| Crystal | Space group | System | Method | Remark | Result | expt. |
|---|---|---|---|---|---|---|
| Bi3InS6 | R3m | +4.5% biaxial strain in (0001), no Poisson relaxation | LDA | - | computed smallest direct gap 0.343 eV | - |
| Cd2SnO4 | Pbam | +0.75% uniaxial strain along [001] | r2SCAN+rVV10 | - | computed smallest direct gap 1.110 eV | - |
| Na2TlTaSe4 | I-42m | - | GGA-PBEsol | - | computed smallest direct gap 1.647 eV | - |
| ZrMo2O8 | C2/c | -2.25% uniaxial strain along [001], other dimensions held | optB88-vdW | - | computed smallest direct gap 3.093 eV | - |
| Li2SnF6 | P-31m | - | optB88-vdW | - | computed smallest direct gap 4.966 eV | - |
| Mg2SnO4 | Cmc21 | - | HSE | - | computed smallest direct gap 4.433 eV | - |
| Cu2GeSe2Te | Imm2 | - | HSE | doubtful | computed smallest direct gap 0.573 eV | - |
| SrTeF6 | Fm-3m | lattice fixed to that of CaTeF6 | HSE | - | computed smallest direct gap 5.655 eV | - |
| CsRbLa2O4 | P-6m2 | - | HSE | - | computed smallest direct gap 4.531 eV | - |
| SrHfO3 | Cmcm | +3% biaxial strain parallel to (001) | DD-r2SCANH+SOC | - | computed smallest direct gap 5.805 eV | SrHfO3 (Pnma): band gap 6.1 eV (film, spectroscopic ellipsometry) |
| Pb3CdSnS5 | R3m | uniaxial strain ∥ [0001]: +0.5% | HSE | - | computed smallest direct gap 0.787 eV; elastic strain energy 0.119 meV atom⁻¹; tension-positive uniaxial stress 0.314 GPa | - |
| RbNaS | P4/nmm | - | LDA | - | computed smallest direct gap 2.477 eV | - |
| Rb2TaSCl5 | I4mm | - | HSE | - | computed smallest direct gap 3.383 eV | - |
| CsYHgBr6 | P312 | - | HSE | - | computed smallest direct gap 3.380 eV | - |
| B3As2Sb | Imm2 | - | HSE | - | computed smallest direct gap 2.042 eV | - |
| zinc-blende ZnS | F-43m | +0.5% biaxial strain parallel to (111) | r²SCAN | - | computed smallest direct gap 2.656 eV | ZnS (sphalerite, F-43m): band gap 3.8 eV (p-type) |
| Cd2SeTe | P3m1 | - | PBE0+SOC | - | computed smallest direct gap 1.393 eV | - |
| BiInS3 | P21/m | - | HSE | - | computed smallest direct gap 2.318 eV | BiInS3 (Pnma): band gap 1.3 eV (film, 500 nm, optical absorption) |
| Ba2CuO2F | R-3m | +2% biaxial strain in (0001), no Poisson relaxation | AM05 | - | computed smallest direct gap 2.265 eV | - |
| Ga4NAs2Sb | I-42m | under 1 GPa | HSE | - | computed smallest direct gap 1.076 eV | - |
| HgZnCdSe3 | Cc | uniaxial strain ∥ [010]: +1% | r²SCAN | - | computed smallest direct gap 0.561 eV | - |
| KLiPdCl6 | P312 | -1.6% biaxial strain parallel to (11-20) | DD-RSH-CAM | - | computed smallest direct gap 4.292 eV | - |
| K3InBr4 | I4/mmm | +1.2% biaxial strain parallel to (001) | evGW@r2SCAN | - | computed smallest direct gap 4.879 eV | - |
| GaAl6BN8 | P-4m2 | +2% biaxial strain in (001), no Poisson relaxation | M06-HF | - | computed smallest direct gap 9.764 eV | - |